DFT results

The (100) surface of GdZnAsO [P4/nmm] (5.9 Å film) was studied in PBEsol+SOC, where its ionization energy equals 3.5 eV. A (100)-oriented film of BaRuIrAs2 (about 8 Å thick, with Co for the outermost Ru) was studied in DFT (r2SCAN) (remark: doubtful), where its work function equals 3.6 eV. Within DFT (PBEsol), Zr_La in La2InGe2 [#127] (12.5% Zr) is found to have a density of states within about 0.4 eV of the Fermi level of 0.472 states/eV per atom. Within hybrid DFT (HSE06), Cu_Cd in wurtz-stannite AgCd2GaS4 (1 in 8) is found to have a calculated widest gap near the Fermi level of 1.327 eV, a calculated gap between filled and empty levels of 0.717 eV, a net spin moment of the cell of 1 μB and a largest spin moment on one atom of 0.515 μB. Measurements on undoped AgCd2GaS4 (Pmn21) find a band gap of 2.28 eV (single crystal, 297 K, optical absorption edge). Within WC, SrLa2 [#164] is found to have a density of states within about 0.2 eV of the Fermi level of 1.565 states/eV per atom and a mean Fermi velocity of 2.209 10⁵ m/s. Within DFT (PBEsol), Cd_In in Hf2TiInC [#10] (1 in 6) (remark: doubtful: it relaxed to a cell whose proportions differ from the given one's by over 8%) is found to have a density of states within about 0.4 eV of the Fermi level of 0.628 states/eV per atom. CoPd5HfGe4 [Amm2] was studied in WC, where its density of states within about 0.4 eV of the Fermi level equals 0.458 states/eV per atom. Bi_W (site 1 of 3) in Nb3W3Mo [#8] (1 in 12) was studied in BEEF-vdW, where its density of states within about 0.4 eV of the Fermi level equals 0.696 states/eV per atom.